Hf2BC in Amm2 was studied in DFT-PBEsol, where its volume equals 11.9 Å³/atom. When unstrained GaS (P63/mmc) is measured, the volume is 21.57 Å³/atom (diffraction). Within SevenNet-l3i5 (machine-learned potential), GaS in Pnnm (-1% uniaxial strain along [100]) is found to have a volume of 23.6 Å³/atom. Measurements on AgInTe2 (I-42d) at ambient pressure find a volume of 33.02 Å³/atom (diffraction). Within DFT-r2SCAN, AgInTe2 in I-42d (at 1.5 GPa) is found to have a volume of 33.0 Å³/atom. Within DFT-HSE06, Ru3As2 in P-3m1 is found to have a volume of 14.9 Å³/atom. Within DFT-PBEsol, SrAl2P2 in P63/mmc is found to have a volume of 22.4 Å³/atom. Within DFT-PBEsol, CdHg3S3Se in R3m is found to have a volume of 26.0 Å³/atom. Within DFT-HSE06, NbVF6 in I4/mmm (+4.5% biaxial strain in the (001) plane) is found to have a volume of 18.0 Å³/atom. Within DFT-PBEsol, Mg3RhGa2 in Immm is found to have a volume of 17.7 Å³/atom. CaSnS2 in P4/mmm was studied in r2SCAN+rVV10, where its volume equals 23.5 Å³/atom. B3 BeSe (-1.2% biaxial strain in the (111) plane) was studied in AM05, where its volume equals 16.6 Å³/atom. Within MS-B86bl, CsHgInCl6 in P312 is found to have a volume of 37.3 Å³/atom. Within DFT-HSE06, antifluorite Mg2Ge is found to have a volume of 21.7 Å³/atom. Within DFT-r2SCAN, In3AsS3 in Cm is found to have a volume of 28.1 Å³/atom. ZrPdTe4 in P-3m1 was studied in DFT-r2SCAN, where its volume equals 29.3 Å³/atom. Within DFT-PBEsol, Sc4HfTiCo6 in I4/mmm is found to have a volume of 14.4 Å³/atom. Within r2SCAN+D4, NaZnAsO4 in I-4 is found to have a volume of 13.8 Å³/atom.